DFT results

Task: estimate the HISS+SOC result for an isolated sheet of monoclinic Mo2STe3 (space group C2/m) (layer count 2).
Answer: calculated smallest direct gap 1.345 eV

Q: What does TM give for a (001)-oriented surface of tetragonal ZrCoGe (space group P4/nmm) (12.8 Å slab)?
A: The work function is 3.05 eV.

Task: estimate the PBEsol result for rhombohedral Ti3CrN4 (space group R-3m).
Answer: transverse speed of sound in a polycrystal 5.782 km/s and elastic Debye temperature 915.0 K

Task: estimate the HSE06 result for Hf3ZrO2 (space group Imma).
Answer: density of states within about 0.4 eV of the Fermi level 0.349 states/eV per atom

Q: What does PET-OMat-S (machine-learned potential) give for tetragonal Co3RuNi2Ga6 (space group I4mm) (remark: doubtful: the cell and its end members may not have kept one structure)?
A: The energy of mixing from Co2NiGa3 and Ru2NiGa3 in the P4/mmm structure is 0.867 meV/atom.

Task: estimate the PBEsol+D3 result for the (100) surface of Cs2MgI4 (space group I4/mmm) (14.5 Å film) (remark: doubtful: it includes the strain energy of another functional's geometry).
Answer: surface energy 0.25 J/m²

As measured, PbS (Fm-3m) has a volume of 25.86 Å³/atom (120 K, diffraction).
Task: estimate the MACE-MPA-0 (machine-learned potential) result for PbS (space group P63/mmc).
Answer: volume 27.6 Å³ per atom

Task: estimate the SevenNet-0+D3(BJ) (machine-learned potential) result for monoclinic BaCa3La2Nb2O12 (space group Pm) (remark: doubtful: the cell and its end members may not have kept one structure).
Answer: energy of mixing from Ba2LaNbO6 and Ca2LaNbO6 in the C2/m structure 20.75 meV/atom